Calculated properties

HSE06 run on wolframite-type NiMoO4 (P2/c) finished: maximum local spin moment = 1.731 Bohr magnetons [expt.: NiMoO4 (C2/m): ordered moment = 1.45 μB (for Ni, 1.5 K, neutron powder diffraction)]
MACE-MPA-0 (machine-learned potential) run on PdTe5 (Cmmm) finished: average volume per atom = 30.6 Å^3/atom